Benchmark for PbFCl-type NdSF

### Band gap
| source | value | notes |
|---|---|---|
| experiment | 2.6 eV | optical gap, tetragonal, PbFCl type, diffuse reflectance |
| HSE06 hybrid DFT | 2.08 eV | calculated |
| HSE06+SOC | 1.95 eV | calculated |
| r2SCAN meta-GGA | 1.31 eV | calculated |
| r²SCAN+SOC | 1.33 eV | calculated |
| PBEsol+SOC | 0.24 eV | calculated |
| GGA-PBEsol | 0.30 eV | calculated |
| TASK | 1.21 eV | calculated |
| PBEsol+U+SOC | 0.76 eV | calculated |
| LDA (VWN) | 0.00 eV | calculated |
| HLE17 | 0.21 eV | calculated |
| r²SCAN0 | 2.99 eV | calculated |
| HSE12s | 2.07 eV | calculated |
| M08-HX | 4.08 eV | calculated |
| revM06 | 3.55 eV | calculated |

### Density
| source | value | notes |
|---|---|---|
| experiment | 6.06 g/cm³ | tetragonal PbFCl type, X-ray density |
| GGA-PBE | 5.92 g/cm³ | calculated |
| GGA-PBEsol | 6.302 g/cm³ | calculated |
| r2SCAN meta-GGA | 6 g/cm³ | calculated |

### Volume
| source | value | notes |
|---|---|---|
| experiment | 17.76 Å³/atom | diffraction |
| experiment | 17.88 Å³/atom | diffraction |
| SevenNet-l3i5 (machine-learned potential) | 18.2 Å³/atom | calculated |
| GGA-PBEsol | 17.15 Å³/atom | calculated |
| SevenNet-0 (machine-learned potential) | 18.21 Å³/atom | calculated |
| GGA-PBE | 18.25 Å³/atom | calculated |
| r2SCAN meta-GGA | 17.77 Å³/atom | calculated |
| PET-OMat-S+D3(BJ) (machine-learned potential) | 17.72 Å³/atom | calculated |
| CHGNet 0.3.0 (machine-learned potential) | 18.21 Å³/atom | calculated |

### Lattice constant c
| source | value | notes |
|---|---|---|
| experiment | 6.91 Å | PbFCl type, X-ray powder diffraction |
| GGA-PBEsol | 6.799 Å | calculated |

### Lattice constant a
| source | value | notes |
|---|---|---|
| experiment | 3.9 Å | PbFCl type, X-ray powder diffraction |
| experiment | 3.928 Å | diffraction |
| experiment | 3.93 Å | PbFCl type, X-ray powder diffraction |
| GGA-PBEsol | 3.891 Å | calculated |